First-principles data

| Crystal | Symmetry | Case | Method | Magnetic moment [μ_B/atom] | measured |
|---|---|---|---|---|---|
| Hf2CrN | P-3m1 | - | PBEsol+SOC | 0.0 | - |
| Ni2AuAg | Fm-3m | cell parameters taken from Ni2AuSn | LDA (VWN) | 0.1 | - |
| antiperovskite tetracobalt nitride | - | biaxially strained by +3% in the (111) plane | GGA-PBEsol | 1.3 | - |
| CoPt2Ni2 | I4mm | - | mBEEF | 0.9 | - |
| Au2Ni3 | I4/mmm | under 3 GPa | PBEsol+SOC | 0.2 | - |
| copper(II) orthovanadate (Cu3V2O8) | P-1 | - | optB86b-vdW | 0.2 | - |
| Fe2Rh | Fd-3m | - | HSE | 2.4 | - |
| L12 Fe3Ge | - | -3% strain applied along the [111] axis | HSE | 2.1 | unstrained Fe3Ge (Pm-3m): net moment = 1.65 μB/atom (by magnetisation measurements) |